{"compound": "FeB-type manganese monoboride", "system": "transition: Curie", "method": "PBE force theorem", "Curie-Weiss temperature by the force theorem [K]": 1265, "magnon bandwidth by the force theorem [meV]": 476, "spin-wave stiffness by the force theorem [meV Å²]": 339, "experimental value": "Curie-Weiss temperature = 579 K (from the paramagnetic susceptibility, on a polycrystal)"}
{"compound": "As₂BaFePd", "space_group": "I4/mmm, No. 139", "system": "transition: Néel", "method": "PBE force theorem", "Curie-Weiss temperature by the force theorem [K]": -864, "magnon bandwidth by the force theorem [meV]": 278, "magnon speed by the force theorem [km/s]": 96.2}
{"compound": "F₄MnPd", "space_group": "I4̄m2, No. 119", "system": "transition: Néel", "method": "PBE force theorem", "Curie-Weiss temperature by the force theorem [K]": -277}
{"compound": "AsMnPd", "space_group": "P4/nmm, No. 129", "system": "transition: Curie", "method": "PBE force theorem", "Curie-Weiss temperature by the force theorem [K]": 424, "magnon bandwidth by the force theorem [meV]": 79, "spin-wave stiffness by the force theorem [meV Å²]": 286}
{"compound": "Cr₅O₈", "space_group": "C2/m, No. 12", "system": "transition: Curie", "method": "PBE force theorem", "Curie-Weiss temperature by the force theorem [K]": -149, "magnon bandwidth by the force theorem [meV]": 178, "spin-wave stiffness by the force theorem [meV Å²]": 139}
{"compound": "F₆K₂MnPd", "space_group": "P4/m, No. 83", "system": "transition: Néel", "method": "PBE force theorem", "Curie-Weiss temperature by the force theorem [K]": -258, "magnon bandwidth by the force theorem [meV]": 404, "magnon speed by the force theorem [km/s]": 33.3}
{"compound": "Mn₂O₃ (manganic oxide)", "space_group": "Im3̄, No. 204", "system": "transition: Curie", "method": "PBE force theorem", "Curie-Weiss temperature by the force theorem [K]": -374, "experimental value": "Mn2O3 (phase not stated): Curie-Weiss temperature = -188 K"}
{"compound": "Fe₂Mn₂O₅", "space_group": "C2/m, No. 12", "system": "transition: Curie", "method": "PBE force theorem", "Curie-Weiss temperature by the force theorem [K]": -1886}